DFT results

2H-WS2 (P63/mmc)
functional: GFN1-xTB (tight binding)
remark: doubtful: it relaxed to a cell whose proportions differ from the given one's by over 8%; without LO-TO splitting
highest-frequency Γ mode without LO–TO splitting: 450 cm^-1
expt.: highest zone-centre phonon = 438.3 cm⁻¹ (powder, 300 K, infrared reflectance)

rhombohedral scandium sesquiselenide (R-3m)
functional: PBE+D3(BJ)
remark: without LO-TO splitting
highest-frequency Γ mode without LO–TO splitting: 293 cm^-1

rhombohedral PbK4CS (R3m)
functional: PET-OMat-S+D3(BJ) (machine-learned potential)
remark: without LO-TO splitting
highest-frequency Γ mode without LO–TO splitting: 620 cm^-1

orthorhombic ordered Sn0.25Ge0.5Si0.25O2 (Cmm2)
functional: rigid-ion Morse (force field)
remark: without LO-TO splitting
highest-frequency Γ mode without LO–TO splitting: 965 cm^-1